Computed values

FeAlO3 (R32, #155) by DFT (PBEsol) -> bulk modulus 211 GPa
VH2 (Fm-3m), on the lattice of TiH2 by PET-OMat-S (machine-learned potential) -> bulk modulus 78 GPa
alpha-iron by r2SCAN+rVV10 -> bulk modulus 177 GPa; vs expt.: bulk modulus = 165 GPa
InGaO3 (P63/mmc, #194) by PET-OMat-S (machine-learned potential) -> bulk modulus 166 GPa
Ga2PAs (P-4m2, #115), at the lattice parameters of In2PAs by DFT (PBEsol) -> bulk modulus 25 GPa
zincblende magnesium selenide by DFT (PBEsol) -> bulk modulus 48 GPa; vs expt.: MgSe (Fm-3m): bulk modulus = 62.8 GPa (powder, energy-dispersive X-ray diffraction under pressure)
HfRuPtSi2 (I-4m2, #119) by PET-OMat-S (machine-learned potential) -> bulk modulus 197 GPa
Pb2SSe (R-3m) by DFT-LDA -> bulk modulus 62 GPa
V4C3N (Pm-3m) by PET-OMat-S (machine-learned potential) -> bulk modulus 282 GPa
TlInBi2 (P4/mmm, #123) by PET-OMAD-S (machine-learned potential) -> bulk modulus 44 GPa
Cs2HgSe (Fm-3m, #225), at the lattice parameters of Cs2HgTe by vdW-DF-C09 -> bulk modulus 13 GPa
Y3AlO6 (Cm, #8) by MACE-MPA-0 (machine-learned potential) -> bulk modulus 76 GPa
ScGa2Al3N6 (P3m1) by MACE-MPA-0 (machine-learned potential) -> bulk modulus 161 GPa
CsPbClBr2 (P4/mmm, #123) by DFT-LDA -> bulk modulus 27 GPa
SiSn (P-3m1, #164) by DFT (PBE) -> bulk modulus 50 GPa
BaNbMnSb2 (I-4m2, #119) by SevenNet-0 (machine-learned potential) -> bulk modulus 52 GPa